1. zinc oxide, thin (10-10)-oriented layer, about 11 Å thick: PBE CBM depth below vacuum 4.9 eV
2. spinel ZnIn2O4 [Fd-3m]: AM05 polycrystalline longitudinal sound velocity 5.828 km s⁻¹, polycrystalline transverse sound velocity 2.970 km s⁻¹, Debye temperature Θ_D from the average sound velocity 421.8 K
3. LaO6Sc2Y [#8]: HSE06 computed bandgap 4.8 eV
4. NbS4V [#6]: LDA computed bandgap 0.0 eV
5. vacancy-ordered double perovskite Rb2SnCl6 [Fm-3m], Bi substituting for Sn, 1 in 4: HSE06@PBE computed largest energy gap near the Fermi level 2.357 eV, computed energy gap between occupied and unoccupied states 0.754 eV, M_tot per cell 1 μ_B, largest atomic spin magnetic moment 0.140 μ_B [experiment: undoped Rb2SnCl6 (Fm-3m): optical gap 4.42 eV (powder, diffuse reflectance)]
6. KSn4P3O12 [R3c]: LAK hole effective mass (harmonic mean over directions) 2.139 m₀
7. lead iodide, Tl at the Pb position in a sheet, 1 in 12: LDA ionization potential 5.7 eV
8. titanium orthosilicate [#13]: SevenNet-0+D3(BJ) (machine-learned potential) E_f -2.9 eV atom⁻¹
9. Li2RhPtGa4 [R-3m]: vdW-DF2 average DOS within approximately ±0.4 eV of the Fermi level 0.317 states/eV per atom
10. CoTi [#221]: optB88-vdW (remark: doubtful) spin polarization around the Fermi energy 7.47 %
11. face-centered cubic aluminum(110) surface, 9.9 Å film: EAM (force field) surface formation energy 1.0 J m-2 [experiment: Al (Fm-3m): mean surface energy 1.1 J/m² (300 K, approximate)]
12. fcc calcium(110) surface [#225], 5.8 Å film: PBEsol mean nearest-neighbour distance 3.727 angstrom, slab thickness between the outermost nuclei 3.687 angstrom, shortest nearest-neighbor distance 3.687 angstrom
13. Sr2HfSnO6 [I4/m], (100) surface, 8.7 Å film: PBE mean nearest-neighbour distance 2.126 angstrom, slab thickness between the outermost nuclei 7.884 angstrom, shortest nearest-neighbor distance 1.947 angstrom
14. Ge2Si4W3(010) surface [#12], 6.8 Å film: LDA work function 4.6 eV
15. B2 CuPd(110) surface, 6.3 Å film: LDA (remark: doubtful) average DOS within approximately ±0.2 eV of the Fermi level 0.856 states/eV per atom
16. InGaSSe [P3m1], sheet, 1 layer: r2SCAN+D3(BJ) (remark: doubtful) CBM depth below vacuum 4.3 eV
17. NaSbTe2 [R-3m], neutral Sb vacancy, 28-atom cell, from the pure elements: LAK (remark: doubtful: it includes the strain energy of another functional's geometry) formation enthalpy 1.5 eV
18. Ag3Au2Eu [#65]: PBEsol ρ 11.89 g cm⁻³, mean nearest-neighbour distance 2.841 angstrom, unit-cell edge length a 5.552 angstrom, b 9.551 angstrom, c-axis length 4.580 angstrom, Au–neighbour distance averaged over the 6 closest atoms 2.778 angstrom
19. CuAgLi2H4O4 [P2], Mg substituting for Li (site 2 of 2), 1 in 4: MS2 (remark: doubtful: it includes the strain energy of another functional's geometry) substitution energy -0.2 eV
20. ordered InTe0.5S0.5(100) surface [#31], 8.4 Å film: RPBE CBM depth below vacuum 4.4 eV
21. rutile titanium dioxide [#136], neutral vacancy on the Ti sublattice, 24-atom cell: PBE average nearest-neighbor outward relaxation at the defect site 0.212 angstrom, greatest distance moved by any host atom 0.542 angstrom
22. Ag3In(11-20) surface [#187], 9.2 Å film: LDA (VWN) average DOS within approximately ±0.2 eV of the Fermi level 0.348 states/eV per atom
23. CuCoTiO4 [Imma]: PBE computed largest energy gap near the Fermi level 0.529 eV, computed energy gap between occupied and unoccupied states 0.529 eV
24. C [Fd-3m], (111) surface, 10.3 Å film, hydrogen-capped: r2SCAN ionization potential 3.6 eV
25. MnP-type nickel monosilicide(001) surface [#62], 8.4 Å film: LDA average DOS within approximately ±0.2 eV of the Fermi level 0.476 states/eV per atom
26. bismuth vanadate [#125]: PET-OMAD-S (machine-learned potential) V/N 12 Å^3/atom [experiment: BiVO4 (Pbcn): volume 13.46 Å³/atom (diffraction)]
27. ordered Sn0.125Si0.375Ge0.5 [#156], Sb at the Sn position, 1 in 4: PBEsol average DOS within approximately ±0.4 eV of the Fermi level 0.144 states/eV per atom
28. HfSnO4 [Cmmm]: PBEsol total (electronic + ionic) dielectric constant 17
29. bcc molybdenum, W on a lattice site, 1 in 32: LDA substitution energy 0.0 eV
30. Pb3SSe2 [#71]: revTPSS computed direct band gap 0.393 eV
31. O8ScTa2Y [#3], neutral vacancy on the O sublattice (next to 2 Ta and 1 Y), 24-atom cell, from the pure elements: PBEsol formation enthalpy 6.0 eV
32. zinc germanium nitride(11-20) surface [#160], 9.7 Å film: HSE06 CBM depth below vacuum 4.9 eV